Benchmark for Li2Pd3B (P4332)

Band gap
- measured: 0 eV (a metal, no gap)
- calculated, DFT (r2SCAN): 0.00 eV

Volume
- measured: 12.83 Å³/atom (diffraction)
- calculated, DFT (PBE): 13.21 Å³/atom
- calculated, rVV10: 13.44 Å³/atom
- calculated, r2SCAN+D3: 12.68 Å³/atom
- calculated, DFT-LDA: 12.31 Å³/atom
- calculated, optB88-vdW: 13.18 Å³/atom
- calculated, hybrid DFT (HSE06): 12.93 Å³/atom
- calculated, vdW-DF-cx: 12.87 Å³/atom
- calculated, DFT (PBEsol): 12.7 Å³/atom
- calculated, SCAN: 12.75 Å³/atom
- calculated, MS2: 12.76 Å³/atom
- calculated, LAK: 13.67 Å³/atom
- calculated, r2SCAN+D4: 12.81 Å³/atom
- calculated, PBE0: 12.95 Å³/atom
- calculated, DFT (r2SCAN): 12.95 Å³/atom

Debye temperature
- measured: 221 K (cubic P4_332, calorimetric)
- calculated, DFT (PBEsol): 308 K
- calculated, RPBE: 282 K
- calculated, r2SCAN+D4: 298 K
- calculated, vdW-DF3-opt2: 293 K
- calculated, vdW-DF2: 226 K
- calculated, rVV10: 281 K
- calculated, optB88-vdW: 280 K
- calculated, revPBE: 285 K
- calculated, vdW-DF-cx: 301 K
- calculated, optB86b-vdW: 294 K
- calculated, DFT (r2SCAN): 294 K
- calculated, DFT (PBE): 290 K
- calculated, rev-vdW-DF2: 292 K
- calculated, BLYP: 251 K

Lattice constant a
- measured: 6.753 Å (filled β-Mn type)
- measured: 6.7 Å (polycrystal, electron diffraction)
- calculated, vdW-DF-cx: 6.76 Å
- calculated, HSE06+D3: 6.651 Å
- calculated, LAK: 6.898 Å
- calculated, r2SCAN+D4: 6.749 Å
- calculated, PBE0: 6.774 Å
- calculated, hybrid DFT (HSE06): 6.771 Å
- calculated, DFT (PBE): 6.818 Å
- calculated, r2SCAN0: 6.745 Å
- calculated, AM05: 6.728 Å
- calculated, DFT-LDA: 6.661 Å
- calculated, vdW-DF2: 6.989 Å
- calculated, HSEsol: 6.715 Å
- calculated, DFT (r2SCAN): 6.772 Å
- calculated, DFT (PBEsol): 6.73 Å